{"formula": "BiRb3Sb2O6", "sg": "No. 164", "xc": "DFT-r2SCAN", "size of the Sb NMR quadrupolar coupling CQ [MHz]": 392, "highest nuclear quadrupole resonance frequency of antimony [MHz]": 118, "Vzz(O) [×10²¹ V/m²]": 10.0, "ηQ(O)": 0.09, "size of the O NMR quadrupolar coupling CQ [MHz]": 6.19, "highest nuclear quadrupole resonance frequency of oxygen [MHz]": 1.85}
{"formula": "SrLi2K2F7", "sg": "No. 12", "xc": "DFT-r2SCAN", "size of the Li NMR quadrupolar coupling CQ [MHz]": 0.071, "highest nuclear quadrupole resonance frequency of lithium [MHz]": 0.036, "Vzz(Sr) [×10²¹ V/m²]": -4.52, "ηQ(Sr)": 0.54, "size of the Sr NMR quadrupolar coupling CQ [MHz]": 33.4, "highest nuclear quadrupole resonance frequency of strontium [MHz]": 5.42}
{"formula": "Pb2CdB2O6", "sg": "No. 12", "xc": "DFT-r2SCAN", "size of the B NMR quadrupolar coupling CQ [MHz]": 2.58, "highest nuclear quadrupole resonance frequency of boron [MHz]": 1.29}
{"formula": "CrIn2F6", "sg": "No. 2", "xc": "r2SCAN+U", "size of the Cr NMR quadrupolar coupling CQ [MHz]": 13.4, "highest nuclear quadrupole resonance frequency of chromium [MHz]": 7.04}
{"formula": "Ru2La2Ge2C", "sg": "No. 12", "xc": "DFT-r2SCAN", "size of the Ru NMR quadrupolar coupling CQ [MHz]": 22.0, "highest nuclear quadrupole resonance frequency of ruthenium [MHz]": 5.86, "Vzz(Ge) [×10²¹ V/m²]": 9.58, "ηQ(Ge)": 0.33, "size of the Ge NMR quadrupolar coupling CQ [MHz]": 45.4, "highest nuclear quadrupole resonance frequency of germanium [MHz]": 7.50}
{"formula": "GaCo2V2Sb", "sg": "No. 122", "xc": "DFT-r2SCAN", "size of the Co NMR quadrupolar coupling CQ [MHz]": 24.5, "highest nuclear quadrupole resonance frequency of cobalt [MHz]": 4.80, "Vzz(Ga) [×10²¹ V/m²]": -1.54, "ηQ(Ga)": 0.00, "size of the Ga NMR quadrupolar coupling CQ [MHz]": 6.36, "highest nuclear quadrupole resonance frequency of gallium [MHz]": 3.18}
{"formula": "RhNiCsBr6", "sg": "No. 149", "xc": "r2SCAN+U+rVV10", "size of the Ni NMR quadrupolar coupling CQ [MHz]": 1.95, "highest nuclear quadrupole resonance frequency of nickel [MHz]": 0.977, "Vzz(Rh) [×10²¹ V/m²]": 1.12, "ηQ(Rh)": 0.00, "Vzz(Br) [×10²¹ V/m²]": 32.7, "ηQ(Br)": 0.92}
{"formula": "Sn2NiBa", "sg": "No. 65", "xc": "DFT-r2SCAN", "size of the Ni NMR quadrupolar coupling CQ [MHz]": 7.47, "highest nuclear quadrupole resonance frequency of nickel [MHz]": 4.08}
{"formula": "In4Au3Ba2Sb", "sg": "No. 115", "xc": "DFT-r2SCAN", "size of the Sb NMR quadrupolar coupling CQ [MHz]": 240, "highest nuclear quadrupole resonance frequency of antimony [MHz]": 71.9}
{"formula": "Tl2SHBr", "sg": "No. 11", "xc": "r2SCAN+rVV10", "size of the S NMR quadrupolar coupling CQ [MHz]": 25.2, "highest nuclear quadrupole resonance frequency of sulfur [MHz]": 12.6, "Vzz(Br) [×10²¹ V/m²]": 6.19, "ηQ(Br)": 0.50, "size of the Br NMR quadrupolar coupling CQ [MHz]": 46.2, "highest nuclear quadrupole resonance frequency of bromine [MHz]": 24.1}
{"formula": "Pt3MgSr2As4", "sg": "No. 115", "xc": "DFT-r2SCAN", "size of the Mg NMR quadrupolar coupling CQ [MHz]": 0.311, "highest nuclear quadrupole resonance frequency of magnesium [MHz]": 0.093}
{"formula": "Nb2CuSr3O9", "sg": "No. 12", "xc": "r2SCAN+U", "size of the Nb NMR quadrupolar coupling CQ [MHz]": 12.7, "highest nuclear quadrupole resonance frequency of niobium [MHz]": 2.09}
{"formula": "tetragonal NbNaO3", "sg": "No. 127", "xc": "DFT-r2SCAN", "size of the Nb NMR quadrupolar coupling CQ [MHz]": 2.74, "highest nuclear quadrupole resonance frequency of niobium [MHz]": 0.457, "measured": "NbNaO3 (Pmc21): quadrupole coupling = 20.3 MHz (for Nb, for ⁹³Nb, by nuclear magnetic resonance)"}
{"formula": "BeAsH", "sg": "Pmc21", "xc": "DFT-r2SCAN", "size of the As NMR quadrupolar coupling CQ [MHz]": 233, "highest nuclear quadrupole resonance frequency of arsenic [MHz]": 122, "Vzz(H) [×10²¹ V/m²]": 1.22, "ηQ(H)": 0.54, "size of the H NMR quadrupolar coupling CQ [MHz]": 0.085, "highest nuclear quadrupole resonance frequency of hydrogen [MHz]": 0.075}
{"formula": "Zn2Ni3Sc", "sg": "No. 191", "xc": "DFT-r2SCAN", "size of the Ni NMR quadrupolar coupling CQ [MHz]": 14.7, "highest nuclear quadrupole resonance frequency of nickel [MHz]": 7.38, "Vzz(Zn) [×10²¹ V/m²]": -6.74, "ηQ(Zn)": 0.00, "size of the Zn NMR quadrupolar coupling CQ [MHz]": 19.9, "highest nuclear quadrupole resonance frequency of zinc [MHz]": 5.96}
{"formula": "In2ZnPt2PdTi3", "sg": "No. 38", "xc": "DFT-r2SCAN", "size of the Zn NMR quadrupolar coupling CQ [MHz]": 10.8, "highest nuclear quadrupole resonance frequency of zinc [MHz]": 3.06, "Vzz(In) [×10²¹ V/m²]": 7.63, "ηQ(In)": 0.33, "size of the In NMR quadrupolar coupling CQ [MHz]": 143, "highest nuclear quadrupole resonance frequency of indium [MHz]": 23.5}